NbSnSe4 (P-3m1), neutral Sn vacancy (VSn), 24-atom cell, from the pure elements
functional: PET-OMAD-S (machine-learned potential)
remark: doubtful: it includes the strain energy of another functional's geometry
ΔEf: 4.00 eV

Al3FeCo2Ni2 (I4mm)
functional: revPBE
remark: doubtful: it includes the strain energy of another functional's geometry
formation enthalpy: -0.47 eV per atom

Mg3Sn (P63/mmc), neutral Sn-on-Mg antisite (SnMg), 24-atom cell
functional: DFT (r2SCAN)
average outward movement of the atoms coordinating the defect site: 0.029 Å
largest displacement of a host atom: 0.164 Å

Cd2SeTe (11-20) surface (P3m1), 6.7 Å film
functional: DFT (r2SCAN)
mean distance to the closest neighbouring atom: 2.658 Å
film thickness measured between the outermost atomic centers: 5.044 Å
shortest interatomic distance: 2.584 Å

antimony telluride (Sb2Te3), two-dimensional structure
functional: hybrid DFT (HSE06)
E_vac − E_CBM: 4.34 eV

AgCu2Al3O6 (100) surface (C2/m), 12.9 Å film
functional: PBE+D3
E_vac − E_CBM: 5.01 eV

CdZn5STe5 (P3m1)
functional: PBEsol+D3(BJ)
calculated energy gap between occupied and unoccupied states: 0.168 eV

ZrHf2TiO8 (P-1)
functional: SCAN
remark: doubtful: it includes the strain energy of another functional's geometry
mixing energy relative to ZrTi3O8 and ZrHf3O8 in the C2/m structure: 11.84 meV/atom

ScNbCo2Sb2 (R3m), (11-20) surface, 4.2 Å film
functional: MACE-MPA-0 (machine-learned potential)
specific surface energy: 1.40 J/m^2

Heusler TiRu2Al (Fm-3m), Zn replacing Al (ZnAl), 1 in 8
functional: DFT (r2SCAN)
unit-cell parameter a: 6.057 Å
⟨d⟩ from the doped site to its 8 NNs: 2.637 Å
per-atom volume change ΔV/V0: 0.004 %

LiGaTe2 (R3m)
functional: optB86b-vdW
remark: doubtful: it includes the strain energy of another functional's geometry
formation enthalpy: -0.51 eV per atom

WMo (Imma), (001) surface, 13.3 Å film
functional: EAM (force field)
specific surface energy: 2.40 J/m^2

GaAl3N4 (Pm), neutral Al-on-Ga antisite, 32-atom cell
functional: DFT (PBE)
calculated largest gap near EF: 3.496 eV
calculated energy gap between occupied and unoccupied states: 3.496 eV
measured: Al0.75Ga0.25N (alloy, wurtzite, P63mc): band gap 5.25 eV (film, 300 K, deep-UV photoluminescence)

CSi3 (P3m1)
functional: DFT-LDA
density of states within about 0.4 eV of the Fermi energy: 0.230 states/eV per atom

GaYAlN3 (C2/m)
functional: HSE06@PBE
calculated bandgap energy: 2.87 eV

MgZnW2O8 (P2), Ta replacing W (TaW) (site 2 of 2), 1 in 4
functional: LAK
cell spin magnetic moment: 1 μ_B
largest atomic spin magnetic moment: 0.126 μ_B

Sr2S3 (I41md)
functional: DFT (r2SCAN)
average volume per atom: 25.2 A^3/atom

fluorite-type SrCl2 (Fm-3m), neutral Sr vacancy, 24-atom cell, Sr-rich
functional: MACE-MPA-0 (machine-learned potential)
ΔEf: 9.79 eV

Ni2AuAg (C2/m), (010) surface, 8.3 Å film
functional: DFT (PBE)
mean distance to the closest neighbouring atom: 2.548 Å
film thickness measured between the outermost atomic centers: 7.170 Å
shortest interatomic distance: 2.413 Å

PbF2 (Fm-3m), Si substituting for Pb, 1 in 8
functional: MACE-MPA-0 (machine-learned potential)
energy of substitution: 1.02 eV

NaBaPdH3 (P63/mmc)
functional: MACE-MPA-0 (machine-learned potential)
average volume per atom: 16.4 A^3/atom

zirconium titanate (ZrTiO4) (P2/c)
functional: vdW-DF-cx
calculated bandgap energy: 2.78 eV
measured: ZrTiO4 (alloy, Pbcn): band gap 3.65 eV (diffuse reflectance at room temperature)

Tl6Sb5Bi (P-4m2), Pb replacing Tl (PbTl) (site 2 of 3), 1 in 12
functional: DFT (PBE)
unit-cell parameter a: 4.844 Å
lattice parameter c: 20.58 Å
⟨d⟩ from the doped site to its 4 NNs: 3.000 Å
per-atom volume change ΔV/V0: 1.022 %

ε-Ag3Sn (Pmmn), (100) surface, 4.9 Å film
functional: PBE+D3
work function φ: 4.38 eV

Zr3GeO8 (I-42m), Nb replacing Zr (NbZr) (4-fold site), 1 in 6
functional: DFT (PBE)
calculated largest gap near EF: 3.144 eV
calculated energy gap between occupied and unoccupied states: 0.064 eV

GaInAlN3 (100) surface (C2/m), 22.5 Å film
functional: DFT-LDA
E_vac − E_CBM: 6.75 eV

Zn6As3BrCl2 (10-10) surface (P31m), 6.2 Å film
functional: DFT (PBEsol)
VBM depth below vacuum: 5.40 eV

NaMoSO (R3m), (11-20) surface, 7.6 Å film
functional: DFT (PBEsol)
remark: doubtful: the cells may differ in a second way, such as a distortion that only some of them made, so their differences needn't come from the stated change
density of states within about 0.2 eV of the Fermi energy: 0.364 states/eV per atom

WPCl, two-dimensional structure
functional: DFT-LDA
remark: doubtful
VBM depth below vacuum: 6.58 eV

MgGeN2 (R-3m)
functional: HSEsol
calculated largest gap near EF: 3.698 eV
calculated energy gap between occupied and unoccupied states: 3.698 eV
measured: MgGeN2 (Pna21): band gap 4.28 eV (film, optical transmittance)

BiSbSe2Te, Pb replacing Sb (PbSb) in a sheet, 1 in 7
functional: DFT (r2SCAN)
unit-cell parameter a: 4.189 Å
vertical distance between the top and bottom atoms: 7.109 Å
⟨d⟩ from the doped site to its 6 NNs: 3.120 Å
change in the in-plane area per atom: 0.142 %

ThPd4Al8 (C2/m), Ag replacing Pd (AgPd), 1 in 8
functional: PET-OMat-S (machine-learned potential)
energy of substitution: 1.65 eV